| compound | symmetry | system | lab value | theory | remark | highest Γ-point phonon frequency [1/cm] |
|---|---|---|---|---|---|---|
| Hf₂AgNi₃Al₂ | No. 115 | - | - | PBEsol | without LO-TO splitting | 293 |
| Mo₂GeSn | No. 166 | - | - | PBEsol | without LO-TO splitting | 345 |
| LaPdSb | No. 216 | - | - | PBEsol | without LO-TO splitting | 149 |
| Ba2MgCd3Ge4 | C222 | -0.5% biaxial strain in the (001) plane | - | PET-OMAD-S (machine-learned potential) | without LO-TO splitting | 237 |
| LuCuGa | No. 194 | - | - | PET-OMAD-S (machine-learned potential) | without LO-TO splitting | 206 |
| Ta2MoAlN2 | P4/nmm | - | - | PBEsol | without LO-TO splitting | 554 |
| AgAuAl₂O₄ | No. 187 | - | - | r2SCAN | without LO-TO splitting | 801 |
| Ti₂TaAl₅ | No. 25 | - | - | MACE-MPA-0 (machine-learned potential) | without LO-TO splitting | 345 |
| Pb₇S₂Se₂Te₃ | No. 12 | - | - | PBEsol | without LO-TO splitting | 182 |
| 1T-VS₂ | No. 164 | +2.4% axial strain along [112̄0] at fixed cross-section | unstrained VS2 (P-3m1): highest zone-centre phonon = 390 cm⁻¹ (powder, 5 K, far-infrared absorption in a CsI pellet) | HSE06+D3(BJ) | without LO-TO splitting | 435 |
| Sc₂GeSb₂Te₇ | No. 164 | - | - | rVV10 | without LO-TO splitting | 221 |
| CuAgHgSnS₄ | No. 82 | +2.25% biaxial strain parallel to (001) | - | PET-MAD-S 1.6 (machine-learned potential) | without LO-TO splitting | 310 |
| CaLuTeSe | No. 160 | - | - | PET-OMat-S (machine-learned potential) | without LO-TO splitting | 187 |
| GaPd₂Cu | No. 225 | - | - | MACE-MPA-0 (machine-learned potential) | without LO-TO splitting | 175 |
| Mg₂Sn₂P₃As | No. 5 | +2.25% biaxial strain parallel to (001) | - | PET-MAD-S 1.6 (machine-learned potential) | without LO-TO splitting | 339 |
| HfNbRuCu | No. 47 | - | - | HSE06 | without LO-TO splitting | 223 |
| Na₄CaSb₂ | No. 166 | - | - | PBEsol | without LO-TO splitting | 216 |
| GaS | No. 58 | -1% [100] uniaxial strain | unstrained GaS (β, P63/mmc): highest zone-centre phonon = 360.7 cm⁻¹ (298 K, A1g mode, Raman) | PBEsol | without LO-TO splitting | 389 |
| Li₃BN₂ | No. 136 | under 15 GPa pressure | - | HSE06 | without LO-TO splitting | 1838 |
| TiPtNi₂ | No. 123 | - | - | PBEsol | without LO-TO splitting | 245 |
| Cs3F2Cl | P-3m1 | - | - | PET-MAD-S 1.6 (machine-learned potential) | without LO-TO splitting | 205 |
| YOs | No. 194 | - | - | HSE03 | without LO-TO splitting | 274 |
| ZnTiO₃ | No. 36 | - | - | rigid-ion Morse (force field) | doubtful: it relaxed to a cell whose proportions differ from the given one's by over 8%; without LO-TO splitting | 844 |
| Ba₂Lu₂O₅ | No. 123 | - | - | r2SCAN+D4 | without LO-TO splitting | 729 |
| FeAl | Pm-3m | - | - | HSEsol | without LO-TO splitting | 347 |
| MgZn₄SSe₄ | No. 119 | -1% [001] uniaxial strain | - | PBEsol | without LO-TO splitting | 341 |
| R-Nb₂O₅ | - | -1% [001] uniaxial strain | unstrained Nb2O5 (N, C2/m): highest zone-centre phonon = 995 cm⁻¹ (298 K) | HSE06 | without LO-TO splitting | 838 |
| Ge2BiSbTe5 | R3m | - | - | rVV10 | without LO-TO splitting | 172 |
| Tl₂HgSiSe₄ | No. 121 | applied [110]–[001] shear of +3.6% | - | SevenNet-0 (machine-learned potential) | without LO-TO splitting | 352 |
| MoMn2Al | Fm-3m | - | - | PET-OMat-S (machine-learned potential) | without LO-TO splitting | 349 |
| GaAl₅P₅As | No. 8 | under 2 GPa pressure | - | PBEsol | without LO-TO splitting | 451 |
| NbNi₄Al₅ | No. 123 | - | - | MACE-MPA-0 (machine-learned potential) | without LO-TO splitting | 342 |